Calculated properties

Task: estimate the GGA-PBEsol result for triclinic Co4Sb4TeS3 (No. 1).
Answer: mean atomic volume 17.5 Å³ per atom

Task: estimate the SCAN result for orthorhombic Ba4SeSTe2 (No. 25).
Answer: mean atomic volume 39.2 Å³ per atom

Task: estimate the GGA-PBEsol result for monoclinic MgZn2HgSSe3 (No. 6).
Answer: mean atomic volume 24.0 Å³ per atom

Q: What does MACE-MPA-0 (machine-learned potential) give for Cu2HgSiS4 (I-42m)?
A: The mean atomic volume is 19.8 Å³ per atom.

When Ca3PbH2 (Cmcm) is measured, the volume is 22.45 Å³/atom (296 K, diffraction).
Task: estimate the GGA-PBEsol result for orthorhombic Ca3PbH2 (No. 63).
Answer: mean atomic volume 21.5 Å³ per atom

Q: What does PET-OMAD-S (machine-learned potential) give for orthorhombic Pb4Sn4Se2TeS5 (No. 71)?
A: The mean atomic volume is 26.4 Å³ per atom.

Q: What does vdW-DF-cx give for orthorhombic LaScHfPt2 (No. 22)?
A: The mean atomic volume is 22.3 Å³ per atom.

Q: What does HISS give for monoclinic Ir4YBiO12 (No. 12)?
A: The mean atomic volume is 12.5 Å³ per atom.